Computed values

BaSrZrNbO6 in F-43m
functional: PBE
remark: doubtful
N(E) within ~0.4 eV of E<sub>F</sub>: 0.194 states/eV per atom

hexagonal BN in P-6m2, No. 187, neutral F<sub>i</sub> center, 36-atom supercell, N-rich conditions
functional: LDA
remark: doubtful: it includes the strain energy of another functional's geometry
energy of formation: -0.3 eV

hexagonal TiNb<sub>2</sub>MoN<sub>4</sub>(11-20) slab in P-6m2, No. 187, 7.3 Å thick
functional: r2SCAN
work function φ: 3.6 eV

monoclinic ordered PtGe<sub>0.25</sub>Si<sub>0.75</sub> in Pm, No. 6, neutral V<sub>Pt</sub> center (site 1 of 4), 32-atom host supercell
functional: PBEsol
N(E) within ~0.4 eV of E<sub>F</sub>: 0.266 states/eV per atom

tetragonal Ge<sub>2</sub>SiN<sub>4</sub> in I-42d, No. 122
functional: PBEsol
a-axis lattice constant: 6.734 Å
c-axis length: 6.617 Å

2H delafossite CuInO<sub>2</sub>
functional: MACE-MPA-0+D3(BJ) (machine-learned potential)
volume: 14 Å^3/atom
experiment: CuInO2 (R-3m): volume = 13.60 Å³/atom (diffraction)

orthorhombic LiC in Immm, No. 71, N<sub>C</sub> center, sublattice concentration 1/16
functional: PBE
remark: doubtful: the moment doesn't fit the electron count, so bands are partly filled on this k-mesh
net spin magnetisation per cell: 0.778 μ_B
maximum atom-resolved spin moment: 0.069 μ_B

hexagonal MoSSe in P-6m2, No. 187, As<sub>Se</sub> center, sublattice concentration 1/8
functional: r2SCAN
remark: doubtful: the moment doesn't fit the electron count, so bands are partly filled on this k-mesh
net spin magnetisation per cell: 0.875 μ_B
maximum atom-resolved spin moment: 0.127 μ_B